Simulation summary

CrV2CN2 (space group No. 139), in the unit cell of CrNb2CN2
functional: HSE06
remark: doubtful
calculated energy gap: 0.00 eV

sulfur (S) (space group No. 15)
functional: r2SCAN+D3(BJ)
average volume per atom: 25.3 Å³ per atom
experiment: S (Fddd): volume = 25.78 Å³/atom (diffraction)

Cd2AlIn3Se8 (space group No. 166)
functional: MACE-MPA-0+D3(BJ) (machine-learned potential)
bulk modulus B_0: 57 GPa

NbCr2MnO8 (space group Cm)
functional: HSE06
remark: doubtful
calculated energy gap: 0.99 eV

Gd3Se2F4 (space group No. 139)
functional: SevenNet-0 (machine-learned potential)
arithmetic mean of the Voigt and Reuss shear moduli: 33.51 GPa
Hill-averaged Young's modulus: 84.78 GPa
elastic stiffness coefficient c11: 114.5 GPa
elastic stiffness coefficient c12: 46.62 GPa
elastic stiffness coefficient c13: 34.74 GPa
elastic stiffness coefficient c33: 87.40 GPa

Ti3VS3Se5 (space group No. 156)
functional: r2SCAN+D3(BJ)
total magnetic moment per atom: 0.09 μ_B/atom

K2HgSiSSe3 (space group No. 8)
functional: r2SCAN+D3(BJ)
average electron effective mass: 0.22 m₀

Zr8Pt4Zn3Hg (space group No. 71), +3% biaxial strain parallel to (001)
functional: PBEsol
average volume per atom: 18.4 Å³ per atom

HfVO4 (space group No. 109), under uniaxial strain of +0.5% in the [100] direction
functional: r2SCAN
unit-cell edge length c: 6.071 Å
density ρ: 7.279 g/cm³
average distance from each atom to its closest neighbor: 1.939 Å
shortest center-to-vertex distance in the V coordination polyhedron: 1.906 Å
longest V–X distance (X = first-shell neighbor): 2.018 Å
average transverse strain: -0.066 %

FeCo2Ga (space group No. 123)
functional: r2SCAN
electronic DOS in a window of about ±0.2 eV centered on the Fermi energy: 0.407 states/eV per atom
⟨v_F⟩: 3.893 10⁵ m/s
DOS spin polarization near E_F: -2.16 %
maximum local spin moment: 2.992 Bohr magnetons
element-resolved orbital moment for the most magnetic element: 0.039 Bohr magnetons

Zr4In2AlGa (space group No. 65)
functional: HSE06
calculated energy gap: 0.00 eV

Nb11W (space group Immm), +1.5% uniaxial strain along [010]
functional: PBEsol
electronic DOS in a window of about ±0.4 eV centered on the Fermi energy: 1.298 states/eV per atom
strain energy per atom: 0.893 meV/atom
σ (uniaxial, tension positive): 0.959 GPa

RbInS2 (space group No. 166)
functional: PBEsol
bulk modulus B_0: 48 GPa

Nb3VO10 (space group Pm)
functional: PBEsol
average electron effective mass: 1.70 m₀

CsHgInCl6 (space group No. 149)
functional: r2SCAN
average electron effective mass: 0.79 m₀

SnMoSe4 (space group No. 10)
functional: r2SCAN+rVV10
electronic DOS in a window of about ±0.2 eV centered on the Fermi energy: 0.515 states/eV per atom